Calculated properties

| crystal | symmetry | system | method | remark | result | experiment |
|---|---|---|---|---|---|---|
| Pd2CaAs2 | I4/mmm | - | r2SCAN | doubtful: it includes the strain energy of another functional's geometry | enthalpy of formation -0.79 eV atom⁻¹ | - |
| hcp iridium | P6_3/mmc | - | PBEsol | without LO-TO splitting | highest optical phonon frequency at Γ 215 cm⁻¹ | - |
| Bi3InSe3Te3 | - | sheet | HSE06 | - | conduction band minimum below the vacuum level 4.72 eV | - |
| Al3Cu2Ir | Fmm2 | - | PBE | doubtful: it includes the strain energy of another functional's geometry | enthalpy of formation -0.24 eV atom⁻¹ | - |
| TaSnS4 | Cmmm | - | SCAN | - | D(E) averaged from about 0.2 eV below to about 0.2 eV above E_F 0.258 states/eV per atom | - |
| Sn4C9Si3 | P3m1 | - | rev-vdW-DF2 | - | D(E) averaged from about 0.4 eV below to about 0.4 eV above E_F 0.161 states/eV per atom | - |
| ordered Ga0.2Al0.8P0.8As0.2 | R3m | - | r²SCAN+D4 | without LO-TO splitting | highest optical phonon frequency at Γ 482 cm⁻¹ | - |
| ordered Ga0.5Al0.5As | Pmn2_1 | - | MACE-MPA-0+D3(BJ) (machine-learned potential) | - | isotropic shear modulus μ (Hill approximation) 36.08 GPa; polycrystalline Young's modulus (Hill) 94.37 GPa; Poisson's ratio (Hill) 0.308; empirically estimated Vickers hardness 5.448 GPa; aggregate compressional wave velocity V_P 5.382 km/s; aggregate shear-wave velocity V_S 2.836 km/s | - |
| WMoS2Se2 | P3m1 | +1.5% biaxial strain in the (0001) plane, other dimensions held | r²SCAN+rVV10 | - | calculated E_g^dir 1.404 eV | WMoS2Se2 (alloy, P63/mmc): optical gap = 1.74 eV (nanostructure, UV-Vis absorbance) |
| ordered SnS1.75Se0.25 | Cm | -2% [001] uniaxial strain | PBE+D3(BJ) | - | lattice constant a 13.34 angstrom; unit-cell edge length b 3.708 angstrom; c 12.52 angstrom; density ρ 4.736 g/cc; average distance from each atom to its closest neighbor 2.569 angstrom; shortest Se–X distance (X in the first shell) 2.675 angstrom | - |
| ordered Ba0.5Ca0.5TiO3 | P4/mmm | +1% [110] uniaxial strain, lateral dimensions fixed | PBEsol | doubtful | reciprocal of the direction-averaged inverse hole effective mass 1.176 mₑ | - |
| AlZnScO4 | R3m | (0001)-plane biaxial strain: -1% | rigid-ion Morse (force field) | - | volume 10.5 Å3/atom | - |
| L12 Pd3Fe | Pm-3m | - | r2SCAN | without LO-TO splitting | highest optical phonon frequency at Γ 218 cm⁻¹ | - |
| Nb4Li2O11 | C2/m | P = 12 GPa | r²SCAN+D3(BJ) | doubtful | reciprocal of the direction-averaged inverse hole effective mass 3.544 mₑ | - |
| ordered Ta0.5Nb0.5Ru | P4/mmm | - | rSCAN | - | D(E) averaged from about 0.2 eV below to about 0.2 eV above E_F 0.814 states/eV per atom | - |
| KI | - | sheet, on the lattice of TlI | PBE | - | calculated band gap 4.04 eV | - |
| ScInGaAlS6 | R3 | -1.5% biaxial strain in the (11-20) plane | PET-OMAD-S+D3(BJ) (machine-learned potential) | - | total energy per atom referenced to zero strain 3.912 meV per atom; average in-plane stress (tensile positive) -2.224 GPa | - |
| Rh3Nb | Pm-3m | - | LDA (VWN) | - | calculated band gap 0.00 eV | - |
| diplatinum silicide | P6_3/mmc | P = 10 GPa | MACE-MPA-0 (machine-learned potential) | doubtful: it relaxed to a cell whose proportions differ from the given one's by over 8% | volume 14.2 Å3/atom | Pt2Si (I4/mmm) at ambient pressure: volume = 15.49 Å³/atom (diffraction) |
| Cu3TaAs2I2 | Cmm2 | at 3 GPa | PBEsol | - | volume 22.2 Å3/atom | - |
| VGaCGe | R3m | - | SevenNet-l3i5 (machine-learned potential) | doubtful: it relaxed to a cell whose proportions differ from the given one's by over 8% | enthalpy of formation 0.42 eV atom⁻¹ | - |
| trigonal tellurium | - | (11-20)-plane biaxial strain: -1.5% | LDA | - | wavenumber of the lowest-lying optical phonon at the Brillouin zone centre (negative if imaginary) 78.16 cm⁻¹ | - |
| ordered Hf0.5Ti0.5N | Pmmn | -3% (001) biaxial strain, out-of-plane dimension fixed | r2SCAN | - | D(E) averaged from about 0.2 eV below to about 0.2 eV above E_F 0.328 states/eV per atom; total energy per atom referenced to zero strain 43.35 meV per atom; average in-plane stress (tensile positive) -23.26 GPa | - |
| PtZrSe4 | P2/m | P = 0.5 GPa | r²SCAN+D3(BJ) | - | lattice constant a 6.000 angstrom; unit-cell edge length b 3.754 angstrom; c 6.139 angstrom; density ρ 7.239 g/cc; average distance from each atom to its closest neighbor 2.572 angstrom; shortest Se–X distance (X in the first shell) 2.539 angstrom | - |
| V | Im-3m | at 5 GPa | EAM (force field) | - | volume 13.5 Å3/atom | V (Im-3m) at ambient pressure: volume = 13.85 Å³/atom (300 K, diffraction) |
| Co3RuSi8 | R-3m | (0001)-plane biaxial strain: +2.4% | r2SCAN | - | (0001) out-of-plane strain -2.398 % | - |
| Ca3Ag3PBi2 | P-6 | - | PET-OMat-S (machine-learned potential) | - | single-crystal elastic constant C44 28.55 GPa; Poisson's ratio (Hill) 0.284; aggregate compressional wave velocity V_P 3.523 km/s; aggregate shear-wave velocity V_S 1.934 km/s; θ_D^el 220.3 K | - |
| PdCoMn2 | P4/mmm | - | LDA | - | net magnetization 2.18 μB per atom | - |
| MoNbN2 | P6_3/mmc | +0.8% [0001] uniaxial strain | MACE-MPA-0 (machine-learned potential) | - | total energy per atom referenced to zero strain 1.575 meV per atom; tension-positive uniaxial stress 6.103 GPa | - |
| VTi4CN4 | R3m | -0.5% [0001] uniaxial strain | GFN1-xTB (tight binding) | - | volume 8.8 Å3/atom | - |
| Li3AuBr4 | I4/mmm | - | PBE | - | wavenumber of the lowest-lying optical phonon at the Brillouin zone centre (negative if imaginary) 27.99 cm⁻¹ | - |
| ilmenite MnCoO3 | - | (0001)-plane biaxial strain: +1.6% | RPBE | not the ground state | D(E) averaged from about 0.2 eV below to about 0.2 eV above E_F 0.604 states/eV per atom; degree of spin polarisation around E_F -66.06 %; maximum local spin moment 2.777 Bohr magnetons | - |